Simulation summary

Ca3ZnO4 (space group Pm-3m) / rigid-ion Morse (force field) / volume 12.8 Å³/atom
ordered Ba₀.₅Ca₀.₅HfO₃ (space group P4/mmm) / MACE-MPA-0+D3(BJ) (machine-learned potential) / volume 14.1 Å³/atom
ordered Ge₁.₅Sn₁.₅N₄ (space group P-6) / PET-OMAD-S (machine-learned potential) / volume 14.1 Å³/atom
H (space group Cmmm) / PET-OMAD-S+D3(BJ) (machine-learned potential) (remark: doubtful: it relaxed to a cell whose proportions differ from the given one's by over 8%) / volume 14.3 Å³/atom
YSc₄N₅ (space group C2/m), under biaxial strain of +2% in the (001) plane / DFT-LDA / volume 11.9 Å³/atom
LiMn8O16 (space group P1) / PBE+U / volume 11.4 Å³/atom
hcp Cu / PBE+D3(BJ) / volume 11.5 Å³/atom; vs expt.: Cu (Fm-3m): volume = 11.81 Å³/atom (diffraction)
Cd₃SeTe₂ (space group Imm2) / GGA-PBEsol / volume 32.2 Å³/atom
SrLi4CTe (space group R3m), at 3 GPa / rSCAN / volume 16.8 Å³/atom
ordered W₀.₇₅Mo₀.₂₅O₃ (space group Amm2), -2.4% [010] uniaxial strain / GGA-PBE / volume 14.3 Å³/atom
fluorite CdF2 (space group Fm-3m) / GGA-PBE / volume 13.8 Å³/atom; vs expt.: volume = 13.03 Å³/atom (diffraction)
HfZrN (space group Cmmm) / GGA-PBE / volume 15.8 Å³/atom
hcp Ag, under biaxial strain of -1.2% in the (0001) plane / GGA-PBE / volume 17.6 Å³/atom; vs expt.: unstrained Ag (P63/mmc): volume = 17.81 Å³/atom (diffraction)
cubic BaTiO₃ (space group Pm-3m), under biaxial strain of +0.75% in the (110) plane / PET-OMat-S (machine-learned potential) / volume 13.3 Å³/atom; vs expt.: unstrained BaTiO3 (Pm-3m): volume = 13.14 Å³/atom (298 K, diffraction)
MnSe₂ (space group Pa-3), under biaxial strain of +2% in the (001) plane / MACE-MPA-0 (machine-learned potential) (remark: not the ground state) / volume 19.6 Å³/atom
Hf₂CS MAX phase / optB88-vdW / volume 14.9 Å³/atom
Cd₂ZnTe₃ (space group I-4m2), at 4 gigapascals / BLYP / volume 33.0 Å³/atom
21R-SiC / GFN1-xTB (tight binding) / volume 11.3 Å³/atom; vs expt.: SiC (P3m1): volume = 10.35 Å³/atom (diffraction)
ordered Hf₀.₂₅Zr₀.₇₅O₂ (space group P-4m2), +1% [110] uniaxial strain / PET-MAD-S 1.6+D3(BJ) (machine-learned potential) / volume 11.2 Å³/atom
Cs₄RhCuC₄ (space group P-3m1) / GGA-PBEsol / volume 27.6 Å³/atom
layered perovskite K₂NiF₄ / GGA-PBE (remark: not the ground state) / volume 15.7 Å³/atom; vs expt.: volume = 14.99 Å³/atom (diffraction)
LaCuOSe (space group P4/nmm), under biaxial strain of +2% in the (001) plane / PET-MAD-S 1.6 (machine-learned potential) / volume 18.3 Å³/atom; vs expt.: unstrained LaCuOSe (P4/nmm): volume = 18.19 Å³/atom (diffraction)
ordered MoSi₀.₅Ge₁.₅ (space group Pm), at 5 gigapascals / GGA-PBE / volume 15.2 Å³/atom
KLaZr2O6 (space group Pmm2) / GGA-PBE / volume 14.5 Å³/atom